ordered PtGe₀.₅Si₀.₅(0 1 0) surface in Pmc2₁, 6.0 Å film
functional: LDA
work function: 5.03 eV

Co4SiGe3 in Cm, (010) surface, 3.6 Å film
functional: PBEsol
work function: 4.81 eV

Al₂B₂P₃Sb in Amm2
functional: r2SCAN
lattice constant a: 3.644 Å
lattice constant b: 7.188 Å
lattice constant c: 10.78 Å
density: 3.413 g/cm³
mean distance to the nearest neighbour: 2.161 Å
mean distance from Sb to its 4 nearest neighbours: 2.380 Å

C49 TiSi2 in Cmcm, (001) surface, 10.6 Å film
functional: PBE
density of states within about 0.2 eV of the Fermi level: 0.319 states/eV per atom

ordered KCl₀.₆Br₀.₄ in Immm
functional: PET-OMat-S (machine-learned potential)
lowest optical phonon at the zone centre (negative if imaginary): 46.44 cm⁻¹

GaAl5P6 in P1, neutral O interstitial, 48-atom cell
functional: PBEsol
largest shift of a host atom: 0.471 Å

orthorhombic NiSiTi(0 1 0) surface, 3.6 Å film
functional: PBEsol
surface energy: 2.53 J/m2

Cu3Bi2 in P-3m1, sheet, 3 layers
functional: PBE+D3(BJ)
mean distance to the nearest neighbour: 2.549 Å
height between the outermost atoms: 18.86 Å
mean spacing of the layers: 7.269 Å

CuO in P4₂/mmc
functional: PBE
lattice constant a: 2.949 Å
lattice constant c: 5.150 Å

Co₂MnSi, thin film exposing the (110) face, about 8 Å thick, with Fe for the outermost Co
functional: PBEsol
net magnetic moment: 0.97 μB/atom

Al4As3P in P-43m, Zn substituting for Al, 1 in 16
functional: PET-OMat-S (machine-learned potential)
substitution energy: 0.95 eV

c-BN(1 1 0) surface, 6.4 Å film
functional: HSEsol
computed smallest direct gap: 3.941 eV
observed: BN (hexagonal (layered), P63/mmc): smallest direct gap 6.42 eV (film, 300 K, photocurrent excitation spectroscopy)

SeTeW in P6₃mc, isolated sheet, 1 layer
functional: PBE+D3(BJ)
remark: doubtful
electron affinity: 3.11 eV

wurtzite GaP in P63mc, (10-10) surface, 6.6 Å film
functional: PBE
ionization energy: 5.41 eV
observed: GaP (F-43m): ionisation energy 6.05 eV

ordered W₀.₇₅Mo₀.₂₅Se₂ in Pmm2, neutral missing Se atom (v_{Se}) (site 4 of 4), 24-atom cell
functional: PBE0@PBE
computed widest gap near the Fermi level: 1.776 eV
computed gap between filled and empty levels: 1.776 eV

Ge₂Pt(1 0 0) surface in Pnnm, 14.4 Å film
functional: rSCAN
remark: doubtful: it includes the strain energy of another functional's geometry
surface energy: 1.57 J/m2

CrF2 in P21/c, (001) surface, 4.7 Å film
functional: CHGNet 0.3.0 (machine-learned potential)
surface energy: 0.49 J/m2

rutile-type F₂V(0 0 1) surface, 6.6 Å film
functional: PBE+U
remark: doubtful: it includes the strain energy of another functional's geometry
surface energy: 1.02 J/m2

MnFe3B2 in Fmm2, (110) surface, 3.5 Å film
functional: LDA
net magnetic moment: 1.17 μB/atom

TaW(0 1 0) surface in Cmmm, 9.3 Å film
functional: r2SCAN
work function: 4.83 eV

NiAs-type CuSn(10-10) surface, 7.1 Å film
functional: LDA
computed band gap: 0.00 eV

CGe₃Si₂ in P3m1, substitutional Ga impurity at the Si site (Ga_{Si}) (site 1 of 2), 1 in 8
functional: PBE
remark: doubtful
mean distance from the doped site to its 4 nearest neighbours: 2.358 Å

NbSe₄W in P-6m2, neutral missing Nb atom (v_{Nb}), 54-atom cell
functional: r2SCAN
density of states within about 0.4 eV of the Fermi level: 0.318 states/eV per atom

AlAs₆Ga₅ in C222
functional: r2SCAN
density: 5.014 g/cm³
mean distance to the nearest neighbour: 2.453 Å
lattice constant a: 5.670 Å
lattice constant b: 17.01 Å
lattice constant c: 5.667 Å
mean distance from As to its 4 nearest neighbours: 2.455 Å